DFT results

With DFT (PBEsol), we obtain for Fe3Sn (space group P63/mmc) an average DOS within approximately ±0.4 eV of the Fermi level of 0.749 states/eV per atom, a spin polarization ratio near the Fermi energy of -22.05 % and a largest atomic spin magnetic moment of 2.207 Bohr magnetons. In the lab, Fe3Sn (P63/mmc) shows an ordered moment of 2.2 μB (for Fe, saturation magnetisation).

Calculations on AlB2-type HfB₂ (space group No. 191) with rSCAN yield an average DOS within approximately ±0.4 eV of the Fermi level of 0.090 states/eV per atom.

With WC, we obtain for TaNbP₂ (space group No. 25) (remark: doubtful: the average over energy may be far from the value at the Fermi level itself, and can even change the other way) an average DOS within approximately ±0.4 eV of the Fermi level of 0.238 states/eV per atom.

With DFT-LDA, we obtain for CdSn₅O₆ (space group No. 6) an average DOS within approximately ±0.4 eV of the Fermi level of 0.103 states/eV per atom.

With DFT (PBEsol), we obtain for infinite-layer CaCuO₂ an average DOS within approximately ±0.4 eV of the Fermi level of 0.194 states/eV per atom.

Calculations on a neutral interstitial C atom in EuGe2-type CaSi₂ (27-atom supercell) with AM05 yield an average DOS within approximately ±0.4 eV of the Fermi level of 0.226 states/eV per atom.

Calculations on P substituting for C (site 4 of 6) in MoSiC2 (space group P3m1) (1 in 24) with r2SCAN meta-GGA yield an average DOS within approximately ±0.4 eV of the Fermi level of 0.423 states/eV per atom.

With DFT-LDA, we obtain for a neutral Te-on-Ti antisite defect (12-fold site) in Ti₅Te₄ (space group No. 87) (27-atom supercell) an average DOS within approximately ±0.4 eV of the Fermi level of 0.898 states/eV per atom.

With DFT (PBE), we obtain for a neutral Si-site vacancy in SiAl₂ (space group No. 164) (27-atom supercell) an average DOS within approximately ±0.4 eV of the Fermi level of 0.417 states/eV per atom.

Calculations on Ta3CN2 (space group Cm) with r2SCAN+SOC yield an average DOS within approximately ±0.4 eV of the Fermi level of 0.212 states/eV per atom.

With r2SCAN+D3(BJ), we obtain for an As atom occupying a Se lattice site (site 2 of 3) in ZrPt₂Se₆ (space group No. 164) (1 out of 24) an average DOS within approximately ±0.4 eV of the Fermi level of 0.184 states/eV per atom.

Calculations on ZrTiSi₂ (space group No. 11) with DFT (PBEsol) yield an average DOS within approximately ±0.4 eV of the Fermi level of 0.370 states/eV per atom.

With r2SCAN+rVV10+SOC, we obtain for W₂Nb₂Se₃STe₄ (space group No. 156) (remark: doubtful: the average over energy may be far from the value at the Fermi level itself, and can even change the other way) an average DOS within approximately ±0.4 eV of the Fermi level of 0.428 states/eV per atom.

Calculations on Nb substituting for Ta (site 2 of 3) in HfTa2C3 (space group P2/m) (25% Nb) with DFT (PBE) yield an average DOS within approximately ±0.4 eV of the Fermi level of 0.289 states/eV per atom.

Calculations on TiMoN2 (space group P-3m1) with DFT-LDA yield an average DOS within approximately ±0.4 eV of the Fermi level of 0.335 states/eV per atom.

With DFT (PBE), we obtain for B substituting for Al (site 1 of 2) in dhcp Al (space group P63/mmc) (under +2% of biaxial strain in the (0001) plane, 1 in 36) an average DOS within approximately ±0.4 eV of the Fermi level of 0.407 states/eV per atom.